DFT results

With PBEsol, we obtain for NaSO2Br (space group P21/m) a calculated widest band gap in the vicinity of the Fermi level of 1.663 eV and a calculated E_gap (HOMO-LUMO) of 1.663 eV.

Calculations on K2HN3C3O3 (space group Cmcm) with r2SCAN yield a calculated widest band gap in the vicinity of the Fermi level of 4.874 eV and a calculated E_gap (HOMO-LUMO) of 4.874 eV. Experiment gives K2HN3C3O3 (Cmcm) an optical gap of 4.94 eV (UV absorption cut-off edge).

Calculations on a Ca substitutional on Ba (Ca_Ba) (6-fold site) in gurimite (Ba3V2O8) (16.7% Ca-doped) with HISS yield a calculated widest band gap in the vicinity of the Fermi level of 6.323 eV and a calculated E_gap (HOMO-LUMO) of 6.323 eV. Measurements on undoped Ba3V2O8 (R-3m) find a band gap of 3.8 eV (powder, diffuse reflectance).

Calculations on a Ca substitutional on Sr (Ca_Sr) in BaSrBiAt (space group R3m) (site fraction 1/7) with PBEsol yield a calculated widest band gap in the vicinity of the Fermi level of 0.837 eV and a calculated E_gap (HOMO-LUMO) of 0.837 eV.

With RS-DDH, we obtain for a Bi substitutional on Se (Bi_Se) (site 2 of 3) in SrPSe3 (space group P21/c) (site fraction 1/24) (remark: doubtful) a calculated widest band gap in the vicinity of the Fermi level of 1.309 eV.

Calculations on a Si substitutional on Sb (Si_Sb) in SbAs3Te6 (space group P21/m) (site fraction 1/4) with HLE16 yield a calculated widest band gap in the vicinity of the Fermi level of 0.467 eV and a calculated E_gap (HOMO-LUMO) of 0.000 eV.

Calculations on a Ga substitutional on Zn (Ga_Zn) in Ba2ZnTe2F2 (space group P-4m2) (site fraction 1/4) with HSE06 yield a calculated widest band gap in the vicinity of the Fermi level of 1.333 eV and a calculated E_gap (HOMO-LUMO) of 0.000 eV.

With TASK, we obtain for wurtzite CdS (space group P63mc) a calculated widest band gap in the vicinity of the Fermi level of 2.731 eV and a calculated E_gap (HOMO-LUMO) of 2.731 eV. Experiment gives CdS (P63mc) a band gap of 2.42 eV (hexagonal).

Calculations on a neutral As monovacancy (V_As) (8-fold site) in Ca2CdAs2 (space group Cmc21) (30 atoms per supercell) with HSE06 yield a calculated widest band gap in the vicinity of the Fermi level of 0.667 eV, a calculated E_gap (HOMO-LUMO) of 0.328 eV, a total spin moment per cell of 1 Bohr magnetons and a maximum local spin moment of 0.098 Bohr magnetons. Experimentally, undoped Ca2CdAs2 (Cmc21) has a band gap of 1.0 eV (UV/vis absorption).

Calculations on a Cd substitutional on Al (Cd_Al) (site 2 of 2) in ordered Ga0.4Al0.6N (space group Imm2) (site fraction 1/15) with HSE06 yield a calculated widest band gap in the vicinity of the Fermi level of 3.181 eV, a calculated E_gap (HOMO-LUMO) of 0.379 eV, a total spin moment per cell of 1 Bohr magnetons and a maximum local spin moment of 0.182 Bohr magnetons. Experimentally, Ga0.4Al0.6N (alloy, wurtzite, P63mc) has a band gap of 4.72 eV (film, 295 K, optical transmission).

Calculations on a Cs substitutional on Ba (Cs_Ba) (site 1 of 3) in Ba5Ta4O15 (space group P-3m1) (site fraction 1/5) with r2SCAN yield a calculated widest band gap in the vicinity of the Fermi level of 3.490 eV and a calculated E_gap (HOMO-LUMO) of 0.000 eV. Experimentally, undoped Ba5Ta4O15 (layered perovskite type, P-3m1) has a band gap of 3.9 eV (powder).

With HSE06, we obtain for Bi substituting for Sn in ScAgSnS4 (space group Imma) (1 in 4) (remark: doubtful: the run may have ended in a false, metastable or unconverged electronic or spin state) a calculated widest band gap in the vicinity of the Fermi level of 0.953 eV, a calculated E_gap (HOMO-LUMO) of 0.000 eV, a total spin moment per cell of 0.003 Bohr magnetons and a maximum local spin moment of 0.001 Bohr magnetons.

Calculations on 4H-SnS2 (space group P63mc) with HSE06 yield a calculated widest band gap in the vicinity of the Fermi level of 2.147 eV and a calculated E_gap (HOMO-LUMO) of 2.147 eV. As measured, it has a band gap of 2.22 eV (4-layer polytype, optical absorption).

With B3PW91, we obtain for zircon (ZrSiO4) a calculated widest band gap in the vicinity of the Fermi level of 6.710 eV and a calculated E_gap (HOMO-LUMO) of 6.710 eV. When it is measured, the band gap is 6.5 eV (body-centred tetragonal, approximate experimental value).

Calculations on CsLiSeO4 (space group F-43m) with CAM-B3LYP yield a calculated widest band gap in the vicinity of the Fermi level of 9.232 eV and a calculated E_gap (HOMO-LUMO) of 9.232 eV.

Calculations on CaPdF4 (space group I4/mcm) with evGW@r2SCAN (remark: doubtful) yield a calculated widest band gap in the vicinity of the Fermi level of 6.192 eV.

With PBEsol, we obtain for P substituting for O (site 2 of 2) in Sc3AlO6 (space group R-3) (1 in 24) a calculated widest band gap in the vicinity of the Fermi level of 1.999 eV and a calculated E_gap (HOMO-LUMO) of 0.484 eV.

With WC, we obtain for Bi6TeO12 (space group R-3) a calculated widest band gap in the vicinity of the Fermi level of 2.458 eV and a calculated E_gap (HOMO-LUMO) of 2.458 eV.

Calculations on a Sb substitutional on S (Sb_S) (site 3 of 3) in wurtz-stannite Cu2HgSiS4 (site fraction 1/16) with DD-PBE0 yield a calculated widest band gap in the vicinity of the Fermi level of 0.732 eV, a calculated E_gap (HOMO-LUMO) of 0.732 eV, a total spin moment per cell of 1 Bohr magnetons and a maximum local spin moment of 0.201 Bohr magnetons.

With HSE06, we obtain for Re substituting for Ta in Sr2ScTaO6 (space group C2/m) (1 in 4) a calculated widest band gap in the vicinity of the Fermi level of 1.849 eV, a calculated E_gap (HOMO-LUMO) of 1.446 eV and a total spin moment per cell of 2 Bohr magnetons.

Calculations on ordered HfSnS2.5Se1.5 (space group P3m1) with LDA yield a calculated widest band gap in the vicinity of the Fermi level of 0.438 eV and a calculated E_gap (HOMO-LUMO) of 0.438 eV.

Calculations on a S substitutional on O (S_O) (site 6 of 6) in SrO6Br2 (space group Cc) (site fraction 1/24) with WC yield a calculated widest band gap in the vicinity of the Fermi level of 3.080 eV and a calculated E_gap (HOMO-LUMO) of 3.080 eV.

With PBEsol, we obtain for a Ca substitutional on Sr (Ca_Sr) in Sr2H3NO6 (space group P-62m) (site fraction 1/4) a calculated widest band gap in the vicinity of the Fermi level of 2.726 eV and a calculated E_gap (HOMO-LUMO) of 2.726 eV.

Calculations on ordered ZnSe0.75Te0.25 (space group I-42m) with PBEsol yield a calculated widest band gap in the vicinity of the Fermi level of 1.155 eV and a calculated E_gap (HOMO-LUMO) of 1.155 eV.

Calculations on a neutral Ga monovacancy (V_Ga) (site 1 of 2) in InGa2Al3Sb6 (space group Pm) (48 atoms per supercell) with r2SCAN+D3(BJ) yield a calculated widest band gap in the vicinity of the Fermi level of 0.878 eV and a calculated E_gap (HOMO-LUMO) of 0.000 eV.

With r2SCAN+D3(BJ)-ATM, we obtain for an O substitutional on N (O_N) in a sheet of AlB2N3 (16.7% O-doped) a calculated widest band gap in the vicinity of the Fermi level of 1.911 eV and a calculated E_gap (HOMO-LUMO) of 1.449 eV.

With r2SCAN, we obtain for an Al substitutional on Mn (Al_Mn) in MnBiAsO5 (space group P-1) (site fraction 1/4) (remark: doubtful: the moment doesn't fit the electron count, so bands are partly filled on this k-mesh) a calculated widest band gap in the vicinity of the Fermi level of 1.629 eV and a calculated E_gap (HOMO-LUMO) of 0.000 eV.

Calculations on a neutral Ba vacancy (6-fold site) in Ba2SiS4 (space group Ama2) (28-atom cell) with WC yield a calculated widest band gap in the vicinity of the Fermi level of 2.834 eV and a calculated E_gap (HOMO-LUMO) of 0.273 eV.

Calculations on a Te substitutional on I (Te_I) (site 1 of 2) in CuFeBr2I2 (space group P1) (site fraction 1/8) with B3LYP yield a calculated widest band gap in the vicinity of the Fermi level of 1.677 eV, a calculated E_gap (HOMO-LUMO) of 1.677 eV, a total spin moment per cell of 1 Bohr magnetons and a maximum local spin moment of 3.820 Bohr magnetons.

Calculations on a neutral F vacancy (site 1 of 3) in MgB2F8 (space group C2/m) (33-atom cell) with RS-DDH (remark: doubtful) yield a calculated widest band gap in the vicinity of the Fermi level of 6.926 eV.

With DD-PBE0, we obtain for Mg5Zn2O7 (space group Immm) a calculated widest band gap in the vicinity of the Fermi level of 5.950 eV and a calculated E_gap (HOMO-LUMO) of 5.950 eV.

Calculations on rutile GeO2 with HSE06 yield a calculated widest band gap in the vicinity of the Fermi level of 3.742 eV and a calculated E_gap (HOMO-LUMO) of 3.742 eV. In experiments on it, the band gap is 4.68 eV (rutile, 10 K, optical absorption).